First-principles data

Measurements on NbBO4 (I41/amd) find a volume of 8.81 Å³/atom (diffraction). Within first-order quasi-harmonic phonons in HSE06 (with r2SCAN's k-mesh correction), schiavinatoite (NbBO4) is found to have a V(300 K) from first-order QHA with HSE06 of 8.85 A^3/atom, a fraction of the positive contribution to thermal expansion canceled by modes with negative Grüneisen parameters at 300 K (HSE06) of 2 %, a lattice thermal expansion coefficient (1/a)(da/dT) at 300 K using HSE06 of 3.6 ppm/°C, a thermal expansion coefficient along the b axis at 300 K (HSE06) of 3.6 ppm/°C, a HSE06 α_c at 300 K of 2.5 ppm/°C and a minimum linear thermal expansion coefficient over all directions at 300 K (HSE06) of 2.5 ppm/°C.
Within hybrid HSE06, at 300 K with vibrations, quaternary Heusler TiVCrAl is found to have a V(300 K) from first-order QHA with HSE06 of 15.42 A^3/atom.
PrTaO4 [C2/c] was studied in first-order quasi-harmonic phonons in HSE06 (with r2SCAN's k-mesh correction), where its V(300 K) from first-order QHA with HSE06 equals 13.66 A^3/atom and its fraction of the positive contribution to thermal expansion canceled by modes with negative Grüneisen parameters at 300 K (HSE06) equals 0.00 %.
Within first-order quasi-harmonic phonons in HSE06 (with r2SCAN's k-mesh correction), GaSiPN4 [R-3] is found to have a V(300 K) from first-order QHA with HSE06 of 10.83 A^3/atom, a fraction of the positive contribution to thermal expansion canceled by modes with negative Grüneisen parameters at 300 K (HSE06) of 11 %, a lattice thermal expansion coefficient (1/a)(da/dT) at 300 K using HSE06 of 0.9 ppm/°C, a thermal expansion coefficient along the b axis at 300 K (HSE06) of 0.9 ppm/°C, a HSE06 α_c at 300 K of 2.4 ppm/°C and a minimum linear thermal expansion coefficient over all directions at 300 K (HSE06) of 0.9 ppm/°C.
GeSi2N4 [P21/m] was studied in first-order quasi-harmonic phonons in HSE06 (with r2SCAN's k-mesh correction), where its V(300 K) from first-order QHA with HSE06 equals 11.06 A^3/atom and its fraction of the positive contribution to thermal expansion canceled by modes with negative Grüneisen parameters at 300 K (HSE06) equals 24 %.
ordered Hf0.875Zr0.125O2 [P-1] was studied in first-order quasi-harmonic phonons in HSE06 (with r2SCAN's k-mesh correction), where its V(300 K) from first-order QHA with HSE06 equals 11.68 A^3/atom and its fraction of the positive contribution to thermal expansion canceled by modes with negative Grüneisen parameters at 300 K (HSE06) equals 1 %.
Within first-order quasi-harmonic phonons in HSE06 (with r2SCAN's k-mesh correction), Mg4V6N12Te [I-43m] is found to have a V(300 K) from first-order QHA with HSE06 of 15.50 A^3/atom and a fraction of the positive contribution to thermal expansion canceled by modes with negative Grüneisen parameters at 300 K (HSE06) of 20 %.
Within first-order quasi-harmonic phonons in HSE06 (with r2SCAN's k-mesh correction), spinel ZnCo2O4 is found to have a V(300 K) from first-order QHA with HSE06 of 9.41 A^3/atom and a fraction of the positive contribution to thermal expansion canceled by modes with negative Grüneisen parameters at 300 K (HSE06) of 0.00 %.
Within first-order quasi-harmonic phonons in HSE06 (with r2SCAN's k-mesh correction), PON [I41/a] is found to have a V(300 K) from first-order QHA with HSE06 of 16.54 A^3/atom and a fraction of the positive contribution to thermal expansion canceled by modes with negative Grüneisen parameters at 300 K (HSE06) of 24 %.
Measurements on CuScO2 (R-3m) find a volume of 12.75 Å³/atom (diffraction). 3R-CuScO2 was studied in first-order quasi-harmonic phonons in HSE06 (with r2SCAN's k-mesh correction), where its V(300 K) from first-order QHA with HSE06 equals 12.89 A^3/atom and its fraction of the positive contribution to thermal expansion canceled by modes with negative Grüneisen parameters at 300 K (HSE06) equals 19 %.
ordered Mg0.8Cd0.2S [I4/m] was studied in first-order quasi-harmonic phonons in HSE06 (with r2SCAN's k-mesh correction), where its V(300 K) from first-order QHA with HSE06 equals 18.46 A^3/atom and its fraction of the positive contribution to thermal expansion canceled by modes with negative Grüneisen parameters at 300 K (HSE06) equals 0.00 %.
GaGePN4 [R3] was studied in first-order quasi-harmonic phonons in HSE06 (with r2SCAN's k-mesh correction), where its V(300 K) from first-order QHA with HSE06 equals 11.51 A^3/atom, its fraction of the positive contribution to thermal expansion canceled by modes with negative Grüneisen parameters at 300 K (HSE06) equals 9 %, its lattice thermal expansion coefficient (1/a)(da/dT) at 300 K using HSE06 equals 1.4 ppm/°C, its thermal expansion coefficient along the b axis at 300 K (HSE06) equals 1.4 ppm/°C, its HSE06 α_c at 300 K equals 2.1 ppm/°C and its minimum linear thermal expansion coefficient over all directions at 300 K (HSE06) equals 1.4 ppm/°C.
Experimentally, Ta2Ni (I4/mcm) has a volume of 15.55 Å³/atom (diffraction). CuAl2-type Ta2Ni was studied in first-order quasi-harmonic phonons in HSE06 (with r2SCAN's k-mesh correction), where its V(300 K) from first-order QHA with HSE06 equals 15.55 A^3/atom and its fraction of the positive contribution to thermal expansion canceled by modes with negative Grüneisen parameters at 300 K (HSE06) equals 0.00 %.
Experimentally, Si2ON2 (Cmc21) has a volume of 11.70 Å³/atom (diffraction). Within first-order quasi-harmonic phonons in HSE06 (with r2SCAN's k-mesh correction), Si2ON2 [Cmc21] is found to have a V(300 K) from first-order QHA with HSE06 of 11.97 A^3/atom and a fraction of the positive contribution to thermal expansion canceled by modes with negative Grüneisen parameters at 300 K (HSE06) of 47 %.
Si3PON5 [P21] was studied in first-order quasi-harmonic phonons in HSE06 (with r2SCAN's k-mesh correction), where its V(300 K) from first-order QHA with HSE06 equals 11.62 A^3/atom and its fraction of the positive contribution to thermal expansion canceled by modes with negative Grüneisen parameters at 300 K (HSE06) equals 31 %.
Measurements on Be2SiO4 (R-3) find a volume of 8.85 Å³/atom (diffraction). phenacite (Be2SiO4) was studied in first-order quasi-harmonic phonons in HSE06 (with r2SCAN's k-mesh correction), where its V(300 K) from first-order QHA with HSE06 equals 8.88 A^3/atom and its fraction of the positive contribution to thermal expansion canceled by modes with negative Grüneisen parameters at 300 K (HSE06) equals 4 %.
Within first-order quasi-harmonic phonons in HSE06 (with r2SCAN's k-mesh correction), ScSbO4 [Cmmm] is found to have a V(300 K) from first-order QHA with HSE06 of 11.90 A^3/atom and a fraction of the positive contribution to thermal expansion canceled by modes with negative Grüneisen parameters at 300 K (HSE06) of 10 %.
Within first-order quasi-harmonic phonons in HSE06 (with r2SCAN's k-mesh correction), ordered In0.2Al0.8N [Cmc21] is found to have a V(300 K) from first-order QHA with HSE06 of 11.32 A^3/atom and a fraction of the positive contribution to thermal expansion canceled by modes with negative Grüneisen parameters at 300 K (HSE06) of 1 %.